Computed values

cubic Al3BN4 [P-43m, no. 215], at a pressure of 3 GPa | r2SCAN meta-GGA | V/N 9.1 Å3/atom
tetragonal MgBeGe2P4 [I-4, no. 82], -3.6% (001) biaxial strain | vdW-DF3-opt2 | energy relative to the unstrained structure 20.50 meV/atom | mean in-plane stress (negative in compression) -4.836 GPa
rhombohedral SnSi7 [R3, no. 146], +3% (0001) biaxial strain | MS2 | V/N 20.2 Å3/atom
α-quartz GeO2 [P3221] | DFT (PBEsol) | V/N 13.6 Å3/atom; vs lab value: volume 13.54 Å³/atom (298 K, diffraction)
tetragonal Sr4ZnIn [P4/mmm, no. 123], +2.4% axial strain in the [001] direction | DFT (PBEsol) (remark: without LO-TO splitting) | highest Γ-point phonon frequency 112 1/cm
rhombohedral MgRhF6 [R-3, no. 148] | vdW-DF-C09 | calculated energy gap 0.00 eV
BiSb3Te6 [Cm] | r2SCAN+rVV10 (remark: doubtful: it includes the strain energy of another functional's geometry) | formation energy -0.15 eV atom⁻¹
Rh3Ir [Pm-3m], +1.5% uniaxial strain along [001] | PET-OMat-S (machine-learned potential) | energy relative to the unstrained structure 3.091 meV/atom | stress along the uniaxial loading direction (positive for tension) 4.675 GPa
trigonal ZrPtS3Te [P3m1, no. 156], +1% (0001) biaxial strain | rVV10 | energy relative to the unstrained structure 1.942 meV/atom | mean in-plane stress (negative in compression) 1.349 GPa
hexagonal YSeF (yttrium fluoroselenide) [P6_3mc, no. 186] | SevenNet-0 (machine-learned potential) | arithmetic mean of the Voigt and Reuss shear moduli 16.48 GPa | VRH Young's modulus 45.06 GPa | C11 87.12 GPa | C12 46.94 GPa | C13 34.36 GPa | C33 105.1 GPa
monoclinic CdInGaSe2Te2 [C2, no. 5], at a pressure of 4 GPa | r2SCAN+D4 | V/N 28.0 Å3/atom
tetragonal Ba2MoZnN [P4/mmm, no. 123] | DFT (PBEsol) | elastic Debye temperature θD 241.8 K
montroydite (mercury(II) oxide) [Pnma, no. 62], -1% (001) biaxial strain | PBEsol+D3(BJ) (remark: doubtful: it relaxed to a cell whose proportions differ from the given one's by over 8%; without LO-TO splitting) | highest Γ-point phonon frequency 444 1/cm
tetragonal BaCa2Mg [P4/mmm, no. 123] | DFT (PBEsol) | V/N 39.9 Å3/atom
MoCuAl4 [I4/mmm] | DFT-LDA (remark: without LO-TO splitting) | highest Γ-point phonon frequency 421 1/cm
Ca3SnF2 [Cmcm] | DFT-LDA | formation energy -2.43 eV atom⁻¹